Computed values

* NaVO₃ [R3̄]: HSE06 calculated band gap 4.09 eV; vs experimental value: NaVO3 (C2/c): band gap 3.1 eV (powder, 295 K, diffuse reflectance)
* BaCd2Ge2 [I4/mmm]: r²SCAN+rVV10 calculated band gap 0.00 eV